Crystal & Symmetry & Case & Theory & Result & observed \\
\hline
C14H13NO6Zn & P-1 & - & r²SCAN+rVV10 shifted to the HSE06 gap & long-wavelength limit of the optical refractive index n_∞ 1.80; electronic part of the relative permittivity (ε_el) 3.22; RI at 589 nm 1.85; double refraction at long wavelengths 0.416; optical anisotropy Δn (589 nm) 0.486; Abbe number 18 & - \\
Ti4PN3 & P6_3/mmc & - & r²SCAN & volume 10.7 Å3/atom & - \\
MnFeSi & P3m1 & - & r²SCAN & ε_2 at 3 eV excluding the intraband (Drude) term 21; ε_2 at 5 eV excluding the intraband (Drude) term 8.1 & - \\
BaCaPCl & R3m & - & r²SCAN+rVV10 & volume 29.8 Å3/atom & - \\
MgNbRuIr & F-43m & - & r²SCAN & ε_2 at 0.5 eV excluding the intraband (Drude) term 30; ε_2 at 0.75 eV excluding the intraband (Drude) term 30; ε_2 at 1 eV excluding the intraband (Drude) term 32; ε_2 at 1.25 eV excluding the intraband (Drude) term 34; ε_2 at 1.5 eV excluding the intraband (Drude) term 32; ε_2 at 2 eV excluding the intraband (Drude) term 29 & - \\
CaIr4Sn6 & I-42m & - & r²SCAN & density of states at the Fermi level 0.19 per eV per atom & - \\
Ti3Se3S & P6_3/m & - & r²SCAN & Ti 3d projected DOS at the Fermi level (states/eV per Ti atom) 0.58; Se 4p projected DOS at the Fermi level (states/eV per Se atom) 0.045; S 3p projected DOS at the Fermi level (states/eV per S atom) 0.030 & - \\
PbBiF7 & P21 & - & HSE06 & calculated lowest direct bandgap 3.59 eV; calculated band gap with SOC 3.10 eV; calculated min. direct gap (incl. SOC) 3.43 eV & - \\
Pd2AuSb & Fm-3m & Mössbauer signal from 121Sb nuclei & r²SCAN & δ(Sb) relative to InSb -0.95 mm/s; quadrupole coupling eQV_zz at the Sb site 0.00 mm/s & - \\
BaGa2Br6 & R3 & - & r²SCAN+rVV10 & average Bader charge of Ba 1.58 e; average Bader charge of Ga 0.95 e; average Bader charge of Br -0.58 e & - \\
C8H20I4N2Pb & P2_1/c & - & r²SCAN+rVV10 & ΔE_f -0.24 eV atom⁻¹ & - \\
NaZnFe2(PO4)3 & P2_12_12_1 & - & r²SCAN+U & volume 12.3 Å3/atom & volume 12.41 Å³/atom (293 K, diffraction) \\